First-principles data

Experimentally, Nb3Rh (Pm-3n) has a volume of 16.73 Å³/atom (diffraction). LDA gives Nb3Rh [Pm-3n] a volume of 16 Å3/atom.
sX-LDA gives GaCl2Br [C2/m] (at 3 gigapascals) a calculated bandgap energy of 4.6 eV.
r²SCAN predicts that TiV4W [F-43m] ((001) plane strained biaxially by -1%) has a density of electronic states g(E) within roughly 0.2 eV on either side of the Fermi level of 1.522 states/eV per atom, an energy difference ΔE with respect to the unstrained lattice of 1.963 meV atom⁻¹ and a mean in-plane normal stress in the tension-positive convention of -2.473 GPa.
GGA-PBEsol gives Sr4SnS5 [I4/mmm] (remark: doubtful) an average high-frequency dielectric constant of 8.183 and a zero-frequency electronic refractive index (directional average) of 2.861.
PBEsol+DMFT predicts that SrRuHgH6 [R3m] has a largest paramagnetic-state d-shell local moment at long times of 0.057 μ_B and a maximum equal-time d-shell moment of 1.267 μ_B.
MVS gives lead aluminate [P6322] a CBM effective mass of 0.85 m_0.
rVV10 predicts that HfZr2Se3Te3 [P3m1] (at 4.5 gigapascals) has a volume of 26 Å3/atom.
r²SCAN predicts that KAuTe [F-43m] has a formation energy of -0.5 eV/atom.
GGA-PBEsol gives Sn2Ge5C [R3m] a volume of 21 Å3/atom.
GGA-PBEsol gives Al4Si4As3P [Cm] an incompressibility of 80 GPa.
r²SCAN predicts that ZnPtAs [F-43m] (remark: doubtful: two programs disagree under PBEsol) has an electron-phonon coupling strength λ of 1.245.
HSE06 gives RhCoP [P4/nmm] (remark: without LO-TO splitting) a top zone-centre optical mode of 494 1/cm.
GGA-PBEsol predicts that Al3BSbAs3 [Amm2] has an incompressibility of 76 GPa.
r2SCAN+rVV10 gives YZn2Ge [P4/mmm] ((001) plane strained biaxially by +1.6%) a density of electronic states g(E) within roughly 0.2 eV on either side of the Fermi level of 0.272 states/eV per atom and a mean Fermi velocity ⟨vF⟩ of 9.625 10⁵ m/s.
MACE-MPA-0 (machine-learned potential) predicts that VFe2Rh [I4/mmm] has a formation energy of -0.1 eV/atom.
GGA-PBEsol gives LaPt2In2B [P4/mmm] (remark: without LO-TO splitting) a top zone-centre optical mode of 350 1/cm.
PET-OMat-S (machine-learned potential) predicts that Nb2WZn [P4/mmm] has a formation energy of 0.0 eV/atom.
HSE03 gives Mo2IrSi3 [P4/mmm] (remark: without LO-TO splitting) a top zone-centre optical mode of 378 1/cm.
MACE-MPA-0 (machine-learned potential) predicts that HgZnSeS [Cc] (+2.4% [010] uniaxial strain) has an energy difference ΔE with respect to the unstrained lattice of 2.286 meV atom⁻¹ and a stress along the uniaxial loading direction (positive for tension) of 1.224 GPa.
LDA gives Ta2NbAsN2 [Amm2] a formation energy of -1.0 eV/atom.
GGA-PBEsol gives ZnAu2Al [Cm] a lowest optical-branch frequency at the BZ center (negative for an imaginary mode) of 75.93 1/cm.
PET-OMAD-S (machine-learned potential) gives Zr4C3P [Pm-3m] a volume of 14 Å3/atom.
GGA-PBEsol gives Cs2Li2PtO4 [C2/m] (remark: doubtful) an εs of 14.
r²SCAN gives CsZn4P3 [P4/mmm] (-1.2% uniaxial strain along [001]) a mean transverse strain ε_trans of 0.198 %.
LDA gives MoNbAl2 [P4/mmm] (on the lattice of TiNbAl2) a density of electronic states g(E) within roughly 0.2 eV on either side of the Fermi level of 0.708 states/eV per atom.
r²SCAN predicts that ZnCdGa4O8 [C2/m] (sheared by +2.4% between the [001] and [010] axes) has a lowest optical-branch frequency at the BZ center (negative for an imaginary mode) of 77.04 1/cm, an average high-frequency dielectric constant of 4.161 and a zero-frequency electronic refractive index (directional average) of 2.040.
LDA gives K2TlAsF6 [R3] a volume of 17 Å3/atom.
LDA predicts that Mg2CdZn3O6 [P3m1] ((10-10) plane strained biaxially by -0.8%) has an energy difference ΔE with respect to the unstrained lattice of 1.401 meV atom⁻¹ and a mean in-plane normal stress in the tension-positive convention of -2.892 GPa.
r2SCAN+SOC predicts that TiNbMoCu [F-43m] has a volume of 16 Å3/atom.
GGA-PBEsol gives ordered GdP0.75Sb0.25 [Cmmm] a volume of 24 Å3/atom.
SG4 predicts that LuPt [Cmcm] (remark: without LO-TO splitting) has a top zone-centre optical mode of 141 1/cm.
HISS gives MnBi2O6 [P-31m] (remark: not the ground state; doubtful) a volume of 13 Å3/atom.